Calculated properties

Sc$_{2}$CuSn (space group P4/mmm) was studied in DFT (PBEsol), where its volumetric mass density equals 5.896 g/cm³, its mean NN distance equals 2.868 Å, its unit cell dimension a equals 3.323 Å, its cell length c equals 6.941 Å and its mean Cu-site bond distance (CN = 8) equals 2.811 Å. Within r2SCAN meta-GGA, 2H-silicon carbide (space group P6$_{3}$mc) (applied [1$\bar{1}$00]–[11$\bar{2}$0] shear of +4.5%) is found to have a minimum optical phonon frequency ω$_{min}$ at the Γ point (imaginary modes negative) of 267.4 cm⁻¹, a relative permittivity ε$_{r}$ (electronic contribution, averaged over directions) of 6.609 and a zero-frequency electronic refractive index (directional average) of 2.571. As measured, unstrained SiC (2H, P63mc) has an electronic permittivity of 6.51 (in the basal plane) and a refractive index of 2.6686 (at 500 nm). Within DFT (PBEsol), Hf$_{4}$Mo (space group I4/m) is found to have a minimum optical phonon frequency ω$_{min}$ at the Γ point (imaginary modes negative) of 52.09 cm⁻¹. Within DFT (PBEsol), Sc2Se3 (space group Pnma) (+1.5% biaxial strain in the (001) plane) (remark: without LO-TO splitting) is found to have a highest Γ-point phonon frequency of 270 cm⁻¹. Ni5Sn (space group R32) was studied in MACE-MPA-0 (machine-learned potential), where its Hill shear modulus equals 61.90 GPa, its E$_{Hill}$ equals 165.8 GPa, its elastic stiffness constant C$_{11}$ equals 265.5 GPa, its elastic stiffness constant C$_{12}$ equals 150.3 GPa, its elastic stiffness constant C$_{13}$ equals 104.8 GPa and its elastic stiffness constant C$_{33}$ equals 293.9 GPa. Within SG4, LiRhGa$_{2}$ (space group Fm$\bar{3}$m) is found to have a cell volume per atom of 13.4 Å3/atom. In the lab, it shows a volume of 13.55 Å³/atom (diffraction). Within r²SCAN+D3(BJ)-ATM, YAgSSe (space group Cmm2) is found to have a formation energy from the elements of -1.54 eV atom⁻¹. wurtzite beryllium sulphide (biaxially strained by +1% in the (0001) plane) was studied in DD-RSH-CAM, where its theoretical smallest direct gap equals 6.590 eV. trichloroborane (space group P6$_{3}$/m) (at a pressure of 4 GPa) was studied in rVV10, where its theoretical smallest direct gap equals 4.273 eV. Zr$_{3}$MnO (space group Pm$\bar{3}$m) (under uniaxial strain of -3% in the [110] direction, other dimensions fixed) was studied in PBEsol+U, where its net magnetization equals 0.73 μB/atom. Within MACE-MPA-0 (machine-learned potential), BeZn2STe2 (space group P63mc) (remark: without LO-TO splitting) is found to have a highest Γ-point phonon frequency of 472 cm⁻¹. Within optPBE-vdW, Mg4AlGa3As4O4 (space group P1) is found to have a theoretical band-gap energy of 0.84 eV. Within DFT (PBEsol), Co3N (space group P6322) (-0.75% biaxial strain in the (11-20) plane) is found to have a unit cell dimension a of 4.449 Å, a cell length c of 4.241 Å, a volumetric mass density of 8.652 g/cm³, a mean NN distance of 1.840 Å, a shortest center-to-vertex distance in the N coordination polyhedron of 1.840 Å and a maximum first-shell N–neighbour separation r$_{max}$ of 1.848 Å. In experiments on unstrained Co3N (hexagonal close-packed), the density is 7.92 g/cm³. Zn$_{2}$SnTeSe$_{3}$ (space group Cm) was studied in r2SCAN meta-GGA, where its theoretical band-gap energy equals 0.49 eV. Ca$_{2}$HgO$_{2}$Cl$_{2}$ (space group C2/m) was studied in DFT-LDA, where its minimum optical phonon frequency ω$_{min}$ at the Γ point (imaginary modes negative) equals 94.54 cm⁻¹. Ca$_{2}$La$_{4}$Pb$_{2}$ON (space group I4/mmm) was studied in DFT (PBEsol), where its minimum optical phonon frequency ω$_{min}$ at the Γ point (imaginary modes negative) equals 55.95 cm⁻¹.